DFT results

We ran Boltzmann equation in PET-MAD, on a structure that the potential relaxed and DFT didn't on LaCuO2 (space group R-3m) (temperature: 300, grain: 20) and found that its κ_l,avg (grain size 20 nm, 300 K, MLIP-BTE) is 3.39 W m⁻¹ K⁻¹. We ran HSE06+D3 on YInO3 (space group R-3) and found that its cell volume per atom is 13.3 Å³/atom. As measured, YInO3 (P63cm) has a volume of 13.86 Å³/atom (diffraction).